{"formula": "YInAlGaO6", "sg": "R3, #146", "case": "+1% biaxial strain in the (0001) plane", "xc": "r²SCAN", "strain along the (0001) plane normal [%]": -0.815}
{"formula": "MgFeO3", "sg": "R-3, #148", "case": "+2% uniaxial strain along [0001]", "xc": "LDA", "density of states within about 0.2 eV of the Fermi energy [states/eV per atom]": 0.562, "spin polarization near the Fermi level [%]": -100, "highest spin moment of any atom [Bohr magnetons]": 1.660}
{"formula": "Sn2Ge5Si5", "sg": "P3m1, #156", "xc": "MACE-MPA-0 (machine-learned potential)", "C44 [GPa]": 28.53}
{"formula": "open-framework elemental silicon (Si24)", "case": "at 4 GPa", "xc": "spline MEAM (force field)", "volume [A^3/atom]": 20.2, "lab value": "Si (Fd-3m) at ambient pressure: volume = 20.02 Å³/atom (diffraction)"}
{"formula": "GaVS2Se2", "sg": "Pm, #6", "xc": "LDA", "remark": "doubtful: it includes the strain energy of another functional's geometry", "formation energy per atom [eV per atom]": -0.61}
{"formula": "Ti6InSb", "sg": "P-6m2, #187", "case": "at 7.5 GPa", "xc": "r²SCAN", "cell parameter a [Å]": 5.771, "lattice constant c [Å]": 4.678, "crystal density [g/cm3]": 6.447, "average nearest-neighbor distance [Å]": 2.857, "average In-site bond length (12 nearest neighbors) [Å]": 2.886}
{"formula": "Sn2GeSiO8", "sg": "Pm, #6", "case": "+0.75% biaxial strain in the (001) plane", "xc": "SevenNet-0+D3(BJ) (machine-learned potential)", "E_strained − E_unstrained [meV atom⁻¹]": 1.080, "average of the two in-plane principal stresses (tension taken as positive) [GPa]": 2.160}
{"formula": "ordered W0.75Mo0.25O3", "sg": "Cm, #8", "xc": "CHGNet 0.3.0 (machine-learned potential)", "volume [A^3/atom]": 14.5}
{"formula": "ordered Al0.875In0.125N", "sg": "Cmmm, #65", "xc": "PET-MAD-S 1.6 (machine-learned potential)", "formation energy per atom [eV per atom]": -1.21}
{"formula": "indium sulphide", "sg": "Cc, #9", "xc": "r²SCAN", "remark": "without LO-TO splitting", "top zone-centre optical mode [cm-1]": 343, "lab value": "In2S3 (beta, I41/amd): highest zone-centre phonon = 368 cm⁻¹ (300 K, Raman)"}
{"formula": "VMn3O6", "sg": "Cmmm, #65", "xc": "r²SCAN", "highest spin moment of any atom [Bohr magnetons]": 3.850}
{"formula": "BaSr2Ti3O9", "sg": "P-3m1, #164", "case": "+1% biaxial strain in the (0001) plane", "xc": "r²SCAN", "volume [A^3/atom]": 12.4}
{"formula": "PbSnO3", "sg": "Amm2", "case": "+1.5% biaxial strain in the (010) plane", "xc": "LDA", "volume [A^3/atom]": 13.6, "lab value": "unstrained PbSnO3 (Fd-3m): volume = 15.39 Å³/atom (diffraction)"}
{"formula": "lead metagermanate", "sg": "Cmcm, #63", "xc": "r2SCAN+rVV10", "volume [A^3/atom]": 12.1, "lab value": "PbGeO3 (R-3): volume = 17.08 Å³/atom (293 K, diffraction)"}
{"formula": "SnSi5C6", "sg": "P3m1, #156", "case": "+1.2% biaxial strain in the (0001) plane", "xc": "PBE", "volume [A^3/atom]": 11.7}
{"formula": "W2MoCrN4", "sg": "P-3m1", "xc": "LDA", "remark": "doubtful", "lowest Γ-point phonon frequency excluding acoustic modes (imaginary reported as negative) [cm-1]": 102.3}